{"formula": "Ca8As2S5", "sg": "C2/m", "xc": "r²SCAN", "crystallographic density D_x [g/cm3]": 2.80, "energy above the lowest-energy combination of other phases [meV per atom]": 36, "cohesive energy of the solid [eV atom⁻¹]": 4.54}
{"formula": "Ir₂Ba₄O₉", "sg": "P3̄m1, trigonal", "xc": "r²SCAN", "formation enthalpy [eV atom⁻¹]": -2.1}
{"formula": "Cs3AuI2", "sg": "P-3m1", "xc": "HSEsol", "average volume per atom [Å³/atom]": 44}
{"formula": "Ga₆Te₅Se", "sg": "Cmc2₁, orthorhombic", "xc": "r²SCAN+rVV10", "average volume per atom [Å³/atom]": 29}
{"formula": "V₂O₃ (vanadium sesquioxide)", "sg": "C2/c, monoclinic", "xc": "HSE06", "computed E_gap [eV]": 2.0, "experimental value": "band gap 0.6 eV (at an unstated temperature)"}
{"formula": "CdS₂", "sg": "P4̄2₁m, tetragonal", "xc": "r²SCAN", "formation enthalpy [eV atom⁻¹]": -0.4}
{"formula": "Nb₂₄NaC₁₂O₈", "sg": "P3̄m1, trigonal", "xc": "r²SCAN", "net magnetic moment μ [μ_B/atom]": 0.0}
{"formula": "Na2NbF6", "sg": "P-31m", "xc": "r²SCAN", "net magnetic moment μ [μ_B/atom]": 0.0}
{"formula": "CeBa₂N₂", "sg": "R3̄m, rhombohedral", "xc": "r²SCAN+rVV10", "⟨γ⟩_Wulff [J/m2]": 0.48, "flatness of the crystal's equilibrium form": 1.08, "elongation of the Wulff shape": 1, "sphericity of the Wulff shape": 0.93, "formation energy of a 5 nm nanoparticle [eV atom⁻¹]": -0.948}
{"formula": "Fe6CoPd", "sg": "P4/mmm", "xc": "r²SCAN", "remark": "the magnetic order is undecided", "net magnetic moment μ [μ_B/atom]": 2.4}
{"formula": "Bi₁₇IrMg₁₈CaNa₁₇", "sg": "P4mm, tetragonal", "xc": "r²SCAN+rVV10", "remark": "the magnetic order is undecided", "net magnetic moment μ [μ_B/atom]": 0.0}
{"formula": "Pd4ZnIn3", "sg": "P4/mmm", "xc": "r²SCAN", "average volume per atom [Å³/atom]": 17}
{"formula": "Ga₂AgLiO₄", "sg": "Pc, monoclinic", "xc": "r²SCAN", "average volume per atom [Å³/atom]": 12}
{"formula": "HfZr2C2", "sg": "C2/c", "xc": "r²SCAN", "average volume per atom [Å³/atom]": 15}
{"formula": "Pd₂₀Th₃Ge₆", "sg": "Fm3̄m, cubic", "xc": "r²SCAN", "K_0 [GPa]": 160}
{"formula": "CuCo3Si4O10Cl3", "sg": "Cm", "xc": "r²SCAN+U+rVV10", "crystallographic density D_x [g/cm3]": 3.66, "energy above the lowest-energy combination of other phases [meV per atom]": 86}
{"formula": "C14 Be₂W", "xc": "PBEsol", "modulus of elasticity in shear [GPa]": 178, "modulus of elasticity in tension [GPa]": 424}
{"formula": "Ag2HgGeSe2S2", "sg": "P1", "case": "no spin", "xc": "r²SCAN", "crystallographic density D_x [g/cm3]": 6.03, "cohesive energy of the solid [eV atom⁻¹]": 2.90}
{"formula": "SnCa₄Se₄S", "sg": "C2/m, monoclinic", "case": "hydrogen interstitial defect", "xc": "the study of a defect (r²SCAN, against HSE06's band edges)", "formation energy of the defect with the Fermi level at mid-gap, under growth conditions that favour it [eV]": 1.73}
{"formula": "FeMnNaO₄", "sg": "Pmmn, orthorhombic", "xc": "r²SCAN", "crystallographic density D_x [g/cm3]": 4.01, "energy above the lowest-energy combination of other phases [meV per atom]": 35, "cohesive energy of the solid [eV atom⁻¹]": 4.79}
{"formula": "MgP₂O₆ (magnesium metaphosphate)", "sg": "C2/c, monoclinic", "xc": "r²SCAN", "modulus of elasticity in shear [GPa]": 46, "modulus of elasticity in tension [GPa]": 112}
{"formula": "Hf₅BN₄", "sg": "I4/m, tetragonal", "xc": "r²SCAN", "crystallographic density D_x [g/cm3]": 13.23, "energy above the lowest-energy combination of other phases [meV per atom]": -1, "cohesive energy of the solid [eV atom⁻¹]": 7.43, "D(E_F) [per eV per atom]": 0.23}
{"formula": "TaCu₃Se₂S₂", "sg": "Pmn2₁, orthorhombic", "xc": "DD-r²SCANH with spin-orbit coupling", "computed E_gap [eV]": 1.4}
{"formula": "V₃AlMg₂Ag₂O₁₂", "sg": "Cc, monoclinic", "xc": "PBEsol", "net magnetic moment μ [μ_B/atom]": 0.0}